Relaxed structures from a DFT study of C on O's site in SrTiO3 (Pm-3m)

They can include metastable forms and reference structures, such as a clean host or a free molecule. Learned potentials proposed many of the starting structures, and made any amorphous part.

A periodic cell (CO35Sr12Ti12, charge +4), relaxed in r2SCAN with forces of up to 0.13 eV/Å left:
60
Lattice="3.9067 7.8133 3.9067 3.9067 3.9067 -7.8133 -3.9067 7.8133 -3.9067" pbc="T T T"
Ti 1.946 9.629 -9.762
O 0.896 12.084 -9.752
O 2.005 5.87 -7.796
O -1.879 9.859 -7.838
O 1.935 9.9 -7.846
O 1.89 13.627 -7.845
Sr -0.005 11.649 -7.378
O 2.589 3.997 -5.861
C 3.622 4.805 -5.855
Ti 1.849 6.033 -5.884
O -1.865 7.81 -5.919
O 2.01 7.834 -5.898
O 3.913 9.748 -5.851
Ti 5.821 9.794 -5.893
O 5.791 11.741 -5.888
O 3.929 13.826 -5.878
O 1.811 15.641 -5.876
O 3.939 17.271 -5.883
O 5.807 7.789 -5.84
Ti -1.984 9.762 -5.843
O 0.025 9.796 -5.763
Ti 1.985 9.835 -5.823
O 2.046 11.743 -5.813
O 0.012 13.605 -5.779
Ti 1.956 13.678 -5.846
Sr 0.032 7.859 -3.951
Sr 0.037 3.898 -3.861
O 2.024 5.898 -3.93
O -1.973 5.99 -3.889
Sr 3.92 7.877 -3.851
O -2.052 9.711 -3.855
O 2.001 9.767 -3.89
O 5.895 9.842 -3.898
Sr 3.908 11.737 -3.944
Sr 0.02 11.779 -3.887
O 2.028 13.686 -3.91
Sr 3.869 15.644 -3.892
Ti 1.94 5.93 -1.963
O -0.031 6.131 -1.98
O -0.039 9.596 -1.971
Ti 5.97 9.653 -1.959
Ti 1.95 13.646 -1.97
O -0.009 13.69 -2.036
O -1.727 3.933 -1.947
O 1.856 3.933 -1.916
O 2.13 7.861 -1.927
Ti 2.098 9.806 -1.942
Ti -1.805 9.882 -1.943
O 3.981 10.008 -1.945
O 1.831 11.73 -1.942
O 3.944 13.499 -1.923
Sr 0.037 3.967 -0.055
O 1.901 5.868 0.006
Sr 0.061 7.821 0.04
Sr 3.93 7.8 -0.034
O 1.951 9.814 -0.002
Sr 0.05 11.714 -0.018
Ti 1.945 9.746 1.93
O 3.924 9.676 1.886
Sr 3.927 7.709 3.495

A periodic cell (CO35Sr12Ti12, charge +6), relaxed in r2SCAN with forces of up to 0.18 eV/Å left:
60
Lattice="3.9067 7.8133 3.9067 3.9067 3.9067 -7.8133 -3.9067 7.8133 -3.9067" pbc="T T T"
Ti 1.886 9.61 -9.781
O 1.055 11.975 -9.797
O 1.898 9.932 -7.867
O 1.929 13.665 -7.867
Sr 3.872 11.727 -7.798
Sr -0.09 11.633 -7.447
O 1.807 7.791 -6.12
O 2.672 4.183 -6.029
C 3.84 4.761 -5.971
O 3.817 6.055 -6.011
O 3.88 9.676 -5.885
Ti 1.899 9.801 -5.934
Ti 5.773 9.812 -5.856
O 1.999 11.725 -5.86
O -0.016 13.617 -5.882
Ti 1.899 13.652 -5.902
O 1.806 15.652 -5.881
O 3.888 17.361 -5.9
Ti -2.03 9.764 -5.834
O -0.023 9.815 -5.826
O 5.765 11.772 -5.774
O 3.944 13.786 -5.791
Ti 1.726 6.053 -5.683
O 1.958 9.7 -3.958
Sr 3.794 11.659 -4.026
Sr -0.025 11.784 -3.957
O 1.936 13.677 -3.954
O 1.913 2.076 -3.945
O -1.943 5.878 -3.918
O 1.847 5.93 -3.937
Sr -0.089 7.902 -3.928
Sr 3.925 7.855 -3.878
O -1.949 9.74 -3.879
O 5.868 9.814 -3.926
Sr 3.751 15.673 -3.936
O 3.952 13.42 -2.162
Ti 2.042 9.772 -2.081
Ti 1.89 13.597 -2.06
O -0.016 13.693 -2.077
O 2.119 7.855 -1.963
O -0.002 9.58 -1.956
Ti 5.884 9.65 -1.976
Ti -1.757 9.955 -1.97
O 3.947 10.004 -2.014
O 1.808 11.7 -1.999
O -1.866 11.754 -1.969
O 2.014 15.626 -2.018
O 1.823 3.963 -1.935
Ti 1.867 5.945 -1.877
O -0.071 6.112 -1.948
O -0.066 1.895 -1.827
O -1.828 3.885 -1.828
Sr 0.062 15.409 -0.444
Sr 0.051 4.018 -0.06
Sr 3.91 7.783 -0.066
O 1.889 5.937 -0.001
O 1.967 9.798 -0.034
Sr 0.002 11.741 -0.042
Sr 3.86 11.708 0.023
Ti 1.908 9.747 1.735

A periodic cell (CO35Sr12Ti12, charge +5, atomic moments summing to 0.8 μB), relaxed in r2SCAN with forces of up to 0.31 eV/Å left:
60
Lattice="3.9067 7.8133 3.9067 3.9067 3.9067 -7.8133 -3.9067 7.8133 -3.9067" pbc="T T T"
Ti 1.951 9.631 -9.766
O 0.832 12.133 -9.752
O 1.957 9.935 -7.858
O 1.899 13.612 -7.856
O -1.883 9.845 -7.836
O 2.106 5.817 -7.747
Sr 0.008 11.639 -7.366
C 3.54 4.697 -5.851
Ti 1.772 6.066 -5.881
O -1.88 7.811 -5.917
O 1.994 7.849 -5.917
O 3.916 9.752 -5.858
Ti 5.816 9.801 -5.879
O 5.812 11.736 -5.897
O 1.87 15.631 -5.886
O 3.939 17.383 -5.885
O 2.507 3.975 -5.843
O 5.788 7.793 -5.842
Ti -1.978 9.761 -5.846
O 0.027 9.783 -5.76
Ti 1.993 9.832 -5.825
O 2.042 11.741 -5.802
O 0.033 13.627 -5.789
Ti 1.966 13.655 -5.837
O 3.95 13.79 -5.839
O 2.111 5.876 -3.986
Sr 0.031 3.894 -3.861
O -1.972 5.99 -3.89
Sr 0.016 7.878 -3.935
O 2.01 9.77 -3.891
O 5.888 9.845 -3.904
Sr 3.904 11.735 -3.941
Sr 0.023 11.776 -3.891
O 2.016 13.691 -3.909
Sr 3.856 15.67 -3.911
Sr 3.922 7.878 -3.839
O -2.057 9.698 -3.834
O -0.003 6.09 -2.013
O -0.014 9.629 -1.967
Ti 5.936 9.628 -1.96
Ti 2.087 9.801 -1.951
Ti 1.914 13.648 -1.977
O -0.014 13.664 -2.031
O -1.784 3.932 -1.926
O 1.882 3.934 -1.919
Ti 1.954 5.925 -1.936
O 2.114 7.856 -1.942
Ti -1.776 9.909 -1.937
O 3.986 9.98 -1.945
O 1.869 11.73 -1.934
O 3.922 13.542 -1.933
Sr 0.028 15.521 -0.425
Sr 0.038 3.974 -0.069
O 1.911 5.874 -0.005
Sr 0.063 7.823 0.032
Sr 3.93 7.801 -0.036
O 1.959 9.812 0.006
Sr 0.055 11.722 0.002
Ti 1.957 9.74 1.91
O 3.925 9.71 1.893

A periodic cell (CO35Sr12Ti12, charge +6), relaxed in r2SCAN with forces of up to 0.33 eV/Å left:
60
Lattice="3.9067 7.8133 3.9067 3.9067 3.9067 -7.8133 -3.9067 7.8133 -3.9067" pbc="T T T"
Ti 1.896 9.738 -9.797
O 1.747 11.811 -9.7
Sr 3.843 7.856 -7.854
Sr -0.023 11.263 -7.884
O 1.975 5.863 -7.777
Sr 0.025 7.823 -7.794
O 1.991 9.715 -7.835
Sr 3.914 11.696 -7.785
O 1.134 13.691 -7.827
Ti 1.814 5.863 -5.958
O 1.901 11.785 -5.953
O 3.914 13.693 -6.021
O 1.894 15.605 -5.97
Ti -1.979 9.729 -5.91
O -0.013 9.714 -5.878
Ti 1.947 9.832 -5.879
O 3.889 9.898 -5.856
O 3.888 17.469 -5.853
O 2.121 3.98 -5.776
O 2.113 7.749 -5.786
O 5.669 7.77 -5.78
Ti 5.847 9.808 -5.84
O 0.044 5.867 -5.696
Ti 2.136 13.699 -5.71
Sr -0.043 7.886 -3.959
Sr 3.878 8.296 -3.993
O 2.766 5.877 -3.92
O -2.019 9.813 -3.868
O 1.868 9.854 -3.917
O 5.894 9.854 -3.93
Sr 0.008 11.703 -3.935
Sr 3.919 11.732 -3.899
O 2.059 13.703 -3.918
C 3.906 5.877 -3.313
O 1.936 3.963 -2.06
O -0.032 5.946 -2.134
Ti -1.848 9.784 -2.053
O -0.031 13.645 -2.06
O -1.921 3.914 -1.981
O 3.899 5.877 -2.019
O 1.973 7.818 -2.042
Ti 5.858 9.736 -1.972
Ti 1.989 9.761 -1.966
O 3.908 9.869 -2.015
O 1.926 11.751 -1.959
O 0.001 1.959 -1.94
Ti 1.865 13.649 -1.891
O 1.93 15.631 -1.946
Ti 1.758 5.851 -1.837
O -0.071 9.778 -1.817
O 1.873 5.842 -0.039
Sr 3.913 7.847 0
O 5.807 9.697 -0.024
O 2.02 9.769 -0.029
Sr 3.869 11.651 -0.025
Sr 0.032 11.776 0.001
O 1.846 13.711 -0.011
O 1.968 7.829 1.909
Ti 2.028 9.767 1.867
Sr 3.88 7.767 3.842

A periodic cell (CO77Sr26Ti26, charge +6), relaxed in r2SCAN:
130
Lattice="11.72 3.9067 0 0 11.72 -3.9067 3.9067 0 11.72" pbc="T T T"
O 2.03 7.817 -1.97
Ti 1.986 9.724 -1.962
Ti 9.772 9.742 -1.969
Ti 5.877 9.772 -1.956
O 3.894 9.87 -1.988
O 5.898 11.736 -1.975
O 9.699 11.712 -1.996
Ti 9.781 13.601 -1.974
O 7.825 13.755 -2.028
O 5.817 7.816 -1.947
O 7.811 9.728 -1.929
O 11.714 13.545 -1.94
O 1.741 11.803 -1.844
Sr 11.732 7.903 -0.062
O 5.755 1.972 0.021
Sr 7.783 3.849 -0.038
Sr 3.921 3.921 -0.035
O 1.908 5.841 0.01
O 6.006 5.855 0.028
Sr 3.908 7.828 0.006
Sr 7.773 7.869 -0.032
O 2.003 9.717 0.008
O 9.804 9.748 -0.001
O 5.829 9.77 0.001
Sr 3.99 11.624 0.005
Sr 7.83 11.691 -0.012
Sr 11.727 11.655 -0.01
O 9.695 13.622 -0.007
Sr 11.72 15.123 -0.048
O 1.867 1.952 0.071
O 9.791 5.853 0.059
Ti 2.075 1.951 1.87
O 3.899 5.764 1.866
Ti 1.944 5.927 1.937
Ti 9.639 5.864 1.882
O 5.812 7.795 1.949
O 7.832 9.643 1.914
Ti 9.739 9.818 1.939
O 11.714 13.586 1.942
Ti 5.939 1.953 1.952
O 5.87 3.909 1.972
Ti 5.776 5.859 2.002
O 10 7.729 2.035
O 2.052 7.817 1.96
Ti 1.993 9.774 1.971
O 3.916 9.825 2.006
Ti 5.867 9.76 1.96
O 11.729 9.911 1.976
O 5.927 11.712 1.97
O 9.669 11.717 1.952
Ti 9.772 13.669 1.976
O 3.845 1.948 2.144
O 1.758 3.827 2.056
O 9.97 4.004 2.059
O 7.881 5.879 2.185
O 5.967 1.93 3.904
Sr 7.779 3.821 3.917
Sr 3.941 3.989 3.927
O 2.033 5.909 3.911
O 5.746 5.881 3.91
O 10.591 5.865 3.911
O 12.849 5.861 3.911
Sr 3.892 7.843 3.935
Sr 7.74 7.906 3.935
Sr 11.724 8.317 3.852
O 5.905 9.761 3.918
O 9.72 9.811 3.902
Sr 3.961 11.651 3.95
Sr 7.819 11.711 3.922
Sr 11.711 11.8 3.925
O 9.788 13.693 3.91
O 13.637 13.697 3.913
C 11.72 5.862 4.518
O 3.91 1.916 5.64
O 7.816 5.845 5.639
Ti 5.939 1.945 5.83
O 9.814 3.943 5.78
O 13.623 3.946 5.789
O 11.721 5.862 5.805
O 9.794 7.764 5.779
O 13.664 7.758 5.769
O 3.906 9.783 5.84
O 11.727 9.811 5.847
O 7.813 2.012 5.94
O 5.838 3.901 5.855
O 3.911 5.849 5.949
Ti 5.798 5.855 5.878
O 5.863 7.81 5.897
O 7.817 9.742 5.906
Ti 5.857 9.752 5.869
Ti 9.737 9.774 5.87
Ti 13.667 9.792 5.88
O 5.873 11.725 5.869
O 9.733 11.723 5.879
O 13.697 11.727 5.903
Ti 9.742 13.667 5.882
O 11.703 13.653 5.912
Ti 13.666 13.669 5.874
Ti 9.577 5.861 6.019
Ti 13.871 5.861 6.008
O 5.752 1.956 7.809
O 5.986 5.839 7.809
O 9.698 5.858 7.804
O 13.756 5.867 7.802
Sr 3.914 7.808 7.823
O 9.79 9.728 7.803
O 13.639 9.703 7.809
O 5.838 9.813 7.833
Sr 3.92 11.622 7.76
Sr 7.844 11.684 7.77
Sr 11.713 11.7 7.795
O 13.703 13.739 7.824
Sr 11.711 3.841 7.873
Sr 7.785 3.86 7.879
Sr 3.951 3.964 7.86
Sr 7.786 7.861 7.867
Sr 11.708 7.877 7.855
Ti 5.833 1.931 9.702
O 3.922 5.906 9.717
O 11.744 5.896 9.701
O 3.889 1.934 9.816
O 7.774 1.978 9.751
O 5.834 3.907 9.779
O 9.793 3.914 9.77
O 13.647 3.923 9.764
Ti 5.897 5.85 9.763
Ti 13.686 5.85 9.795
O 13.704 7.805 9.783
O 7.842 5.826 9.865
Ti 9.78 5.862 9.868

A periodic cell (CO77Sr26Ti26, charge +5, atomic moments summing to 0.8 μB), relaxed in r2SCAN:
130
Lattice="11.72 3.9067 0 0 11.72 -3.9067 3.9067 0 11.72" pbc="T T T"
O 2.144 7.819 -1.954
Ti 1.95 9.597 -1.956
O 7.798 9.661 -1.965
Ti 9.745 9.691 -1.963
Ti 5.832 9.807 -1.97
O 11.726 9.882 -1.965
O 3.849 10.063 -1.955
O 9.596 11.702 -1.989
O 6.039 11.756 -1.97
O 11.725 13.426 -1.972
Ti 9.812 13.488 -1.96
O 7.878 13.929 -1.953
O 5.72 7.842 -1.939
Sr 7.776 3.896 -0.084
Sr 7.722 7.877 -0.067
Sr 11.714 7.875 -0.078
O 5.883 1.975 0.003
Sr 3.945 3.934 -0.049
O 1.946 5.836 -0.004
O 5.849 5.85 0.002
Sr 3.925 7.805 0.023
O 5.845 9.788 -0.006
O 9.769 9.787 -0.011
O 1.921 9.919 -0.042
Sr 7.795 11.694 0.022
Sr 11.708 11.698 0.034
O 9.792 13.721 -0.027
O 1.831 1.86 0.068
O 9.912 5.787 0.077
Sr 3.974 11.7 0.073
O 3.884 1.785 1.94
Ti 5.99 1.974 1.949
Ti 2.125 2.076 1.947
Ti 1.909 5.933 1.949
O 3.875 5.857 1.949
Ti 9.562 6.055 1.943
O 1.94 7.817 1.866
O 5.893 7.787 1.927
O 9.82 7.823 1.936
O 7.819 9.75 1.932
Ti 9.752 9.848 1.945
O 9.763 11.725 1.93
O 7.809 13.645 1.928
O 0.788 0.395 1.952
O 1.861 3.858 1.971
O 5.733 3.899 1.965
O 10.289 3.94 1.957
C 11.311 4.671 1.952
O 7.802 5.72 1.954
Ti 5.76 5.846 1.962
O 3.908 9.725 1.951
Ti 5.871 9.742 1.952
Ti 1.979 9.765 1.992
O 11.712 9.769 1.954
O 5.84 11.709 1.979
O 11.715 13.642 2.019
Ti 9.731 13.679 1.987
O 13.698 15.62 2.05
O 1.858 1.827 3.841
O 9.924 5.807 3.81
Sr 3.916 11.7 3.847
O 5.869 1.943 3.897
O 5.848 5.888 3.904
Sr 3.907 7.815 3.928
O 5.884 9.716 3.904
O 9.751 9.777 3.892
O 13.672 9.809 3.891
Sr 7.795 11.718 3.903
Sr 11.694 11.738 3.918
O 13.682 13.593 3.903
O 9.71 13.654 3.914
Sr 3.949 3.945 3.959
Sr 7.786 3.893 3.981
Sr 7.758 7.864 3.961
Sr 11.708 7.897 3.987
Sr 11.739 3.8 4.36
O 3.898 1.967 5.829
O 5.885 3.907 5.838
O 7.843 5.878 5.787
O 9.784 7.805 5.812
O 13.664 7.8 5.77
O 3.909 9.737 5.802
Ti 5.88 9.733 5.841
Ti 9.764 9.777 5.846
O 5.892 11.722 5.781
O 11.714 13.636 5.837
Ti 13.636 13.622 5.845
Ti 5.862 1.941 5.85
O 9.742 3.902 5.899
O 3.916 5.84 5.857
Ti 5.866 5.843 5.863
O 11.727 5.841 5.898
Ti 9.773 5.883 5.901
Ti 13.675 5.877 5.855
O 5.864 7.816 5.928
O 7.81 9.735 5.864
O 11.717 9.773 5.856
Ti 13.678 9.758 5.856
O 9.73 11.721 5.864
O 13.68 11.708 5.919
Ti 9.749 13.681 5.863
Sr 3.914 11.606 7.357
Sr 7.87 11.703 7.729
O 5.883 1.992 7.808
Sr 3.916 3.891 7.789
Sr 7.816 3.901 7.815
O 5.889 5.837 7.815
O 9.766 5.899 7.809
O 13.665 5.939 7.809
Sr 3.906 7.749 7.76
Sr 7.842 7.792 7.785
Sr 11.696 7.822 7.806
O 13.676 9.703 7.808
O 9.743 9.759 7.807
Sr 11.699 11.675 7.767
O 13.68 13.756 7.819
Sr 11.705 3.905 7.872
O 5.837 9.922 7.852
O 3.905 1.911 9.707
Ti 5.855 1.929 9.73
O 9.824 3.915 9.745
O 13.628 3.909 9.691
Ti 13.671 5.849 9.709
O 7.791 2.008 9.831
O 5.785 3.898 9.802
Ti 5.855 5.781 9.763
O 7.815 5.764 9.772
Ti 9.736 5.88 9.785
O 11.735 5.943 9.819
O 13.752 7.807 9.827

A periodic cell (CO35Sr12Ti12, charge +6), relaxed in HSE06 with forces of up to 0.17 eV/Å left:
60
Lattice="3.9067 7.8133 3.9067 3.9067 3.9067 -7.8133 -3.9067 7.8133 -3.9067" pbc="T T T"
Ti 1.893 9.723 -9.799
O 1.759 11.822 -9.703
Sr -0.024 11.265 -7.896
O 1.969 5.867 -7.779
Sr 0.026 7.828 -7.793
Sr 3.844 7.851 -7.848
O 1.986 9.722 -7.838
Sr 3.91 11.699 -7.79
O 1.12 13.692 -7.811
Ti 1.798 5.863 -5.978
O 3.902 13.691 -6.009
O 1.905 15.612 -5.953
Ti -1.982 9.717 -5.919
O -0.015 9.725 -5.879
Ti 1.946 9.842 -5.881
O 3.888 9.886 -5.864
O 1.906 11.778 -5.942
O 3.89 17.482 -5.862
O 2.113 3.988 -5.783
O 2.105 7.74 -5.789
O 5.678 7.763 -5.787
Ti 5.844 9.818 -5.834
O 0.045 5.869 -5.707
Ti 2.141 13.698 -5.696
Sr -0.036 7.88 -3.962
Sr 3.877 8.294 -4.008
O 2.783 5.879 -3.904
O -2.016 9.81 -3.872
O 1.876 9.847 -3.918
O 5.887 9.846 -3.933
Sr 0.007 11.702 -3.931
Sr 3.916 11.728 -3.899
O 2.048 13.7 -3.923
C 3.907 5.879 -3.302
O -0.024 5.942 -2.118
Ti -1.831 9.783 -2.073
O -0.008 1.96 -1.95
O -1.925 3.921 -1.984
O 1.929 3.97 -2.045
O 3.901 5.879 -2.024
O 1.967 7.828 -2.032
Ti 5.861 9.726 -1.973
Ti 2.001 9.758 -1.968
O 3.908 9.855 -2.011
O 1.927 11.755 -1.954
O -0.029 13.646 -2.043
Ti 1.857 13.64 -1.883
O 1.928 15.64 -1.949
Ti 1.757 5.847 -1.822
O -0.07 9.78 -1.831
O 1.878 5.847 -0.04
Sr 3.911 7.845 0
O 5.812 9.709 -0.026
O 2.012 9.768 -0.023
Sr 3.873 11.654 -0.029
Sr 0.029 11.767 -0.003
O 1.854 13.714 -0.016
O 1.967 7.825 1.914
Ti 2.034 9.764 1.854
Sr 3.882 7.772 3.849

A periodic cell (CO35Sr12Ti12, charge +5, net moment 1 μB), relaxed in HSE06 with forces of up to 0.24 eV/Å left:
60
Lattice="3.9067 7.8133 3.9067 3.9067 3.9067 -7.8133 -3.9067 7.8133 -3.9067" pbc="T T T"
Ti 1.954 9.592 -9.762
O 0.78 12.205 -9.747
O 1.961 9.927 -7.874
O 1.924 13.628 -7.868
O -1.887 9.825 -7.839
O 2.101 5.832 -7.723
Sr 0.001 11.632 -7.359
Ti 1.747 6.101 -5.878
O -1.903 7.817 -5.915
O 5.801 7.793 -5.852
O 1.987 7.864 -5.914
Ti -1.988 9.753 -5.851
O 3.921 9.76 -5.866
Ti 5.8 9.804 -5.869
O 5.829 11.729 -5.888
O 1.884 15.629 -5.882
O 3.937 17.393 -5.88
O 2.476 3.995 -5.846
C 3.494 4.692 -5.849
O 0.035 9.791 -5.767
Ti 1.986 9.835 -5.82
O 2.036 11.74 -5.815
O 0.038 13.632 -5.804
Ti 1.957 13.642 -5.838
O 3.957 13.769 -5.84
O 2.108 5.887 -4.008
Sr 0.044 3.892 -3.855
O -1.975 5.979 -3.876
Sr 0.009 7.885 -3.93
O 2.022 9.785 -3.896
O 5.886 9.821 -3.904
Sr 3.909 11.736 -3.944
Sr 0.023 11.781 -3.904
O 2.007 13.681 -3.91
Sr 3.848 15.67 -3.905
Sr 3.916 7.864 -3.836
O -2.033 9.702 -3.827
O -0.004 6.068 -2.011
O 2.106 7.855 -1.951
Ti 5.958 9.598 -1.961
O -0.008 9.657 -1.965
Ti 2.112 9.8 -1.956
Ti 1.904 13.642 -1.971
O -0.005 13.659 -2.025
O -1.793 3.921 -1.929
O 1.894 3.934 -1.922
Ti 1.946 5.923 -1.928
Ti -1.747 9.935 -1.941
O 3.986 9.951 -1.945
O 1.894 11.731 -1.927
O 3.918 13.583 -1.938
Sr 0.029 15.514 -0.423
Sr 0.044 3.965 -0.079
O 1.92 5.879 -0.011
Sr 0.065 7.815 0.03
Sr 3.922 7.792 -0.037
O 1.973 9.8 0.016
Sr 0.073 11.725 0.009
Ti 1.951 9.724 1.907
O 3.935 9.71 1.908

A periodic cell (CO35Sr12Ti12, charge +6), relaxed in DD-RSH-CAM:
60
Lattice="3.9067 7.8133 3.9067 3.9067 3.9067 -7.8133 -3.9067 7.8133 -3.9067" pbc="T T T"
Ti 1.898 9.721 -9.802
O 1.77 11.835 -9.711
Sr -0.026 11.278 -7.908
O 1.96 5.868 -7.791
Sr 0.021 7.841 -7.798
Sr 3.839 7.859 -7.849
O 1.973 9.729 -7.837
Sr 3.91 11.698 -7.789
O 1.114 13.693 -7.791
Ti 1.78 5.863 -6
O 3.9 13.689 -5.996
Ti -1.979 9.72 -5.92
O -0.01 9.734 -5.889
Ti 1.944 9.848 -5.884
O 3.889 9.876 -5.866
O 1.919 11.777 -5.926
O 1.921 15.611 -5.934
O 3.889 17.496 -5.867
O 2.095 3.999 -5.796
O 2.089 7.728 -5.799
O 5.691 7.752 -5.793
Ti 5.845 9.82 -5.835
O 0.034 5.871 -5.727
Ti 2.143 13.698 -5.684
Sr -0.033 7.88 -3.971
Sr 3.871 8.282 -4.018
O 2.792 5.878 -3.885
O -2.002 9.807 -3.88
O 1.89 9.842 -3.92
O 5.874 9.838 -3.93
Sr 0.015 11.7 -3.934
Sr 3.911 11.714 -3.902
O 2.035 13.697 -3.918
C 3.908 5.878 -3.29
O -0.023 5.937 -2.094
Ti -1.816 9.784 -2.091
O -1.929 3.923 -1.989
O 1.919 3.976 -2.033
O 3.903 5.879 -2.021
O 1.959 7.823 -2.016
Ti 5.859 9.72 -1.975
Ti 2 9.753 -1.97
O 3.907 9.841 -2.01
O 1.932 11.753 -1.951
O -0.03 13.648 -2.028
O 1.926 15.643 -1.953
Ti 1.855 13.639 -1.88
Ti 1.755 5.847 -1.806
O -0.061 9.784 -1.848
O 1.887 5.853 -0.031
Sr 3.912 7.854 0.004
O 5.819 9.717 -0.026
O 2.007 9.769 -0.022
Sr 3.874 11.648 -0.03
Sr 0.035 11.772 -0.006
O 1.865 13.711 -0.012
Ti 2.033 9.764 1.85
O 1.967 7.823 1.916
O 3.899 9.775 1.951
Sr 3.885 7.76 3.846

A periodic cell (CO35Sr12Ti12, charge +5, net moment 1 μB), relaxed in DD-RSH-CAM with forces of up to 0.16 eV/Å left:
60
Lattice="3.9067 7.8133 3.9067 3.9067 3.9067 -7.8133 -3.9067 7.8133 -3.9067" pbc="T T T"
O 0.758 12.252 -9.748
O 1.964 9.912 -7.875
O 1.94 13.637 -7.87
O -1.89 9.819 -7.836
O 2.077 5.842 -7.721
Sr 0.006 11.617 -7.37
C 3.477 4.708 -5.85
Ti 1.731 6.114 -5.878
O -1.908 7.815 -5.904
O 5.804 7.804 -5.857
O 1.975 7.873 -5.908
Ti -1.983 9.747 -5.85
O 3.924 9.768 -5.866
Ti 5.806 9.804 -5.869
O 5.84 11.725 -5.876
O 1.902 15.621 -5.877
O 3.938 17.398 -5.878
O 2.473 4.01 -5.845
O 0.034 9.791 -5.776
Ti 1.988 9.832 -5.818
O 2.023 11.739 -5.825
O 0.038 13.633 -5.822
Ti 1.966 13.64 -5.842
O 3.958 13.746 -5.842
O 2.083 5.897 -4.01
Sr 0.041 3.882 -3.854
O -1.979 5.965 -3.873
Sr 0.013 7.891 -3.923
O 2.027 9.788 -3.897
O 5.889 9.815 -3.901
Sr 3.898 11.733 -3.947
Sr 0.031 11.787 -3.91
O 1.996 13.674 -3.914
Sr 3.836 15.669 -3.906
Sr 3.914 7.866 -3.823
O -2.009 9.711 -3.825
O -0.004 6.046 -2.004
O 2.091 7.853 -1.952
Ti 5.957 9.588 -1.962
O -0.001 9.67 -1.964
Ti 2.108 9.801 -1.955
Ti 1.903 13.639 -1.976
O -0.003 13.658 -2.016
O -1.809 3.907 -1.937
O 1.903 3.932 -1.934
Ti -1.948 5.67 -1.949
Ti 1.952 5.922 -1.927
O 3.985 9.93 -1.946
Ti -1.74 9.953 -1.938
O 1.909 11.731 -1.926
O 3.902 13.605 -1.942
Sr 0.038 15.507 -0.418
Sr 0.05 3.969 -0.089
O 1.929 5.883 -0.013
Sr 0.072 7.81 0.036
Sr 3.926 7.792 -0.033
O 1.982 9.79 0.017
Sr 0.079 11.716 0.005
Ti 1.956 9.72 1.906
O 3.936 9.716 1.925

A periodic cell (CO35Sr12Ti12, charge +5, atomic moments summing to 0.8 μB), relaxed in r2SCAN with forces of up to 0.32 eV/Å left:
60
Lattice="3.9067 7.8133 3.9067 3.9067 3.9067 -7.8133 -3.9067 7.8133 -3.9067" pbc="T T T"
O 0.773 12.19 -9.747
O 1.963 9.942 -7.864
O 1.914 13.611 -7.86
O -1.886 9.836 -7.835
O 2.106 5.821 -7.74
Sr 0.01 11.63 -7.371
C 3.477 4.697 -5.851
Ti 1.771 6.088 -5.879
O 5.781 7.789 -5.851
O 2.008 7.862 -5.92
Ti -1.978 9.754 -5.851
O 3.917 9.761 -5.863
Ti 5.812 9.804 -5.873
O 1.892 15.626 -5.883
O 3.943 17.403 -5.884
O 2.465 3.964 -5.85
O 0.031 9.781 -5.767
Ti 1.985 9.835 -5.822
O 2.037 11.743 -5.804
O 0.032 13.633 -5.793
Ti 1.963 13.649 -5.838
O 3.951 13.78 -5.836
O 2.117 5.874 -3.997
Sr 0.04 3.899 -3.859
O -1.967 6 -3.881
Sr 0.016 7.881 -3.934
O 2.016 9.782 -3.892
O 5.885 9.825 -3.907
Sr 3.913 11.728 -3.944
Sr 0.024 11.767 -3.899
O 2.011 13.683 -3.906
Sr 3.857 15.677 -3.915
Sr 3.919 7.874 -3.84
O -2.043 9.686 -3.831
Ti -1.946 5.716 -1.951
O -0.005 6.086 -2.011
O -0.006 9.641 -1.965
Ti 5.944 9.624 -1.961
Ti 2.092 9.795 -1.951
Ti 1.913 13.646 -1.973
O -0.011 13.652 -2.029
O 2.012 15.627 -2.019
O -1.799 3.924 -1.93
O 1.898 3.932 -1.916
Ti 1.954 5.914 -1.931
O 2.107 7.854 -1.95
Ti -1.774 9.912 -1.94
O 3.993 9.962 -1.942
O 1.885 11.73 -1.923
O 3.919 13.561 -1.937
Sr 0.034 15.512 -0.415
Sr 0.041 3.974 -0.077
O 1.923 5.878 -0.01
Sr 0.068 7.817 0.044
Sr 3.924 7.801 -0.033
O 1.966 9.804 0.007
Sr 0.063 11.728 0.006
O 1.922 7.825 1.922
Ti 1.957 9.735 1.915
O 3.929 9.716 1.898
